| compound | space group | system | theory | remark | result | lab value |
|---|---|---|---|---|---|---|
| WMoRu₅Cu | Amm2, no. 38 | in the WMoRu₅Ag lattice | PBEsol | - | density of states within about 0.2 eV of the Fermi level 0.835 states/eV per atom | - |
| MgAu2Al | P4/mmm | - | PBEsol | - | elastic Debye temperature 227.6 K | - |
| Ag₂Hg₂Sc₂TeS₅ | P1, no. 1 | - | HISS | - | volume 26.0 Å³ per atom | - |
| YPd₂P₂ | P4/mmm, no. 123 | - | r²SCAN-L | - | volume 16.8 Å³ per atom | - |
| KPt₂P₂ | I4/mmm, no. 139 | - | HSE06 | - | energy of formation -0.53 eV per atom | - |
| CdBi₂Te₂Se₂ | C2, no. 5 | - | r2SCAN | - | lowest optical phonon at the zone centre (negative if imaginary) 34.90 cm⁻¹ | - |
| ScAuGe | F-43m, no. 216 | +1.6% uniaxial deformation along [111] | GW (G0W0@HSE06) | - | calculated band gap 0.40 eV | - |
| In₂Al₃As₃Bi₂ | R3m, no. 160 | - | PBEsol | - | lowest optical phonon at the zone centre (negative if imaginary) 15.70 cm⁻¹ | - |
| In₂Si₂O₇ | P2₁/c, no. 14 | - | r2SCAN | - | volume 11.9 Å³ per atom | In2Si2O7 (C2/m): volume = 11.89 Å³/atom (300 K, diffraction) |
| NaC2Se2 | C2/m | - | PBEsol | doubtful | static permittivity 10.7 | - |
| Nb₂InC MAX phase | - | - | r2SCAN | - | lowest optical phonon at the zone centre (negative if imaginary) 67.63 cm⁻¹ | - |
| Sr₂Fe₃O₅ | Cmmm, no. 65 | - | PBEsol+U | - | net moment 1.20 μB per atom | - |